With DFT (r2SCAN), we obtain for 27R-silicon carbide (space group R3m, #160) ((0001) in-plane biaxial strain of -1.6%) a cell volume per atom of 10 A^3/atom. When unstrained SiC (27-layer polytype, R3m) is measured, the volume is 10.34 Å³/atom (diffraction).

With rVV10+U, we obtain for MgAgAs-type ErPtSb a cell volume per atom of 24 A^3/atom.

With SevenNet-0 (machine-learned potential), we obtain for Ba3SrTa2O9 (space group P63/m) a cell volume per atom of 17 A^3/atom. When it is measured, the volume is 16.35 Å³/atom (diffraction).

Calculations on molybdenum (Mo) ((110) in-plane biaxial strain of -1.6%) with MEAM (force field) yield a cell volume per atom of 15 A^3/atom. Experiment gives unstrained Mo (Im-3m) a volume of 15.57 Å³/atom (diffraction).

Calculations on tetragonal Li₂AlH₅ (space group P4/mmm, #123) with vdW-DF3-opt1 yield a cell volume per atom of 10 A^3/atom.

Calculations on tetragonal Ga₃AsSb₂ (space group I4̄m2, #119) with BEEF-vdW yield a cell volume per atom of 28 A^3/atom.

Calculations on monoclinic ZnHgO₂ (space group C2/c, #15) with DFT (r2SCAN) yield a cell volume per atom of 13 A^3/atom.

Calculations on Sc2GaSi2 (space group P4/mbm) with PET-OMat-S (machine-learned potential) yield a cell volume per atom of 18 A^3/atom.

With r2SCAN+SOC, we obtain for tetragonal Mg₂LaPt₂ (space group I4/mmm, #139) a cell volume per atom of 21 A^3/atom.

Calculations on rhombohedral Pd₃HfSe₅ (space group R3, #146) with hybrid DFT (HSE06) yield a cell volume per atom of 20 A^3/atom.

With rSCAN, we obtain for rhombohedral Ca₂SSe (space group R3̄m, #166) ((0001) in-plane biaxial strain of -0.75%) a cell volume per atom of 24 A^3/atom.

With DFT (PBEsol), we obtain for rhombohedral Co₄As₃PSeS₃ (space group R3, #146) a cell volume per atom of 14 A^3/atom.

Calculations on monoclinic In₂Al (space group C2/m, #12) with SOGGA11 yield a cell volume per atom of 25 A^3/atom.

With SevenNet-0 (machine-learned potential), we obtain for In3GaAl2Sb6 (space group Pmm2) a cell volume per atom of 33 A^3/atom.

With PET-OMAD-S (machine-learned potential), we obtain for BaCu2AlS4 (space group I-42m) a cell volume per atom of 20 A^3/atom.

With DFT (PBEsol), we obtain for L12 Pt₃Sn a cell volume per atom of 16 A^3/atom. In the lab, it shows a volume of 16.00 Å³/atom (diffraction).

Calculations on tetragonal NiAgPb₄ (space group P4/mmm, #123) with EAM (force field) yield a cell volume per atom of 28 A^3/atom.

Calculations on Ta2Cu2Si2AsP (space group P4mm) with r2SCAN-L yield a cell volume per atom of 15 A^3/atom.

With DFT (r2SCAN), we obtain for orthorhombic HfPdIn (space group Cmcm, #63) a cell volume per atom of 19 A^3/atom.

Calculations on rhombohedral tin monophosphide (SnP) (space group R3̄m, #166) with BEEF-vdW yield a cell volume per atom of 29 A^3/atom.

With r2SCAN+rVV10+SOC, we obtain for rhombohedral Pb₂TeI₂ (space group R3̄m, #166) a cell volume per atom of 39 A^3/atom.

With MACE-MPA-0 (machine-learned potential), we obtain for monoclinic Li₂Sc₂STe₃ (space group C2, #5) a cell volume per atom of 31 A^3/atom.

Calculations on monoclinic Ca₂CdPd₂ (space group C2/m, #12) with PET-OMAD-S (machine-learned potential) yield a cell volume per atom of 22 A^3/atom.

With hybrid DFT (HSE06), we obtain for tetragonal LaCu₂GaGe (space group I4mm, #107) a cell volume per atom of 18 A^3/atom.

Calculations on Pt2RhCu5 (space group I4/mmm) with PET-OMAD-S (machine-learned potential) yield a cell volume per atom of 13 A^3/atom.

Calculations on LaHgHfSb3 (space group P21/m) with hybrid DFT (HSE06) yield a cell volume per atom of 27 A^3/atom.

Calculations on Al3P2Sb (space group P-4m2) with DFT (r2SCAN) yield a cell volume per atom of 23 A^3/atom.

Calculations on tetragonal TaRhNi₂ (space group P4/mmm, #123) with DFT (LDA) yield a cell volume per atom of 12 A^3/atom.

With r2SCAN+SOC, we obtain for Ta3Nb2Ag (space group P4/mmm) a cell volume per atom of 18 A^3/atom.

With LAK, we obtain for tetragonal Sc₂TiNbGe₂ (space group P4̄m2, #115) a cell volume per atom of 19 A^3/atom.

Calculations on rock salt hafnium carbide (+1.5% uniaxial strain parallel to [110]) with PET-OMat-S (machine-learned potential) yield a cell volume per atom of 13 A^3/atom.

With r2SCAN+D3(BJ), we obtain for tetragonal Ba₂GaO₃Cl (space group P4/nmm, #129) a cell volume per atom of 17 A^3/atom.